Formula, Symmetry, System, Method, Remark, Result, experimental value
HfN, P63/mmc, +1% biaxial strain in the (0001) plane, GGA-PBE, doubtful, mean Fermi velocity 4.751 10⁵ m/s, -
Mn5NiSnGe, Amm2, -, GGA-PBEsol, -, net moment 1.11 μB per atom, -
ordered AsSbSe0.5Te2.5, "Cm, no. 8", -, PBE+D3(BJ), -, density 6.503 g/cm³; mean distance to the nearest neighbour 2.738 Å; lattice constant a 14.54 Å; lattice constant b 4.085 Å; lattice constant c 9.600 Å; β of the conventional cell 96.00 °, -
K4HgP2, "R-3m, no. 166", -, GGA-PBEsol, -, volume 34.9 Å³ per atom, volume = 35.78 Å³/atom (diffraction)
bcc Ta, -, -, LAK, -, volume 19.0 Å³ per atom, volume = 18.06 Å³/atom (diffraction)
ordered Mg0.5Cd0.25Zn0.25S, "I-42m, no. 121", biaxially strained by -2.4% in the (001) plane, GGA-PBE, -, "energy relative to the unstrained cell 5.346 meV/atom; mean in-plane stress, positive in tension -1.532 GPa", -
Ag4PdCuSn2, "Pm, no. 6", biaxially strained by -0.75% in the (001) plane, vdW-DF-C09, -, theoretical band gap 0.00 eV, -
ZrTi3O8, C222, +1.2% shear strain between [100] and [010], HSE, "doubtful: the cells may differ in a second way, such as a distortion that only some of them made, so their differences needn't come from the stated change", theoretical smallest direct gap 3.784 eV, -
RbSnBr3, "Pm-3m, no. 221", -, GGA-PBE, without LO-TO splitting, top optical phonon 39 cm⁻¹, -
Pd, Fm-3m, -, GGA-PBE, -, elastic constant C44 70.44 GPa, "C44 = 71.7 GPa (single crystal, 300 K, adiabatic)"
ordered Mg0.5Hg0.5Se, "P-4m2, no. 115", -, LDA, -, energy of formation -0.67 eV per atom, -
TaMo3C4, "Pm-3m, no. 221", -, GGA-PBEsol, -, volume 10.4 Å³ per atom, -
MnFePtCo, P4mm, -4.5% uniaxial strain along [001], CHGNet 0.3.0 (machine-learned potential), -, volume 13.1 Å³ per atom, -
ferroelectric LiNbO3, -, starting from the R3c structure, SevenNet-l3i5 (machine-learned potential), -, energy relative to the R-3c structure -30.11 meV/atom, -
SnSi2Ge3, "P3m1, no. 156", biaxially strained by +0.5% in the (0001) plane, r2SCAN+rVV10, -, volume 23.7 Å³ per atom, -
Ge4SSeTe2, Pm, -, PBEsol0, -, theoretical smallest direct gap 1.514 eV, -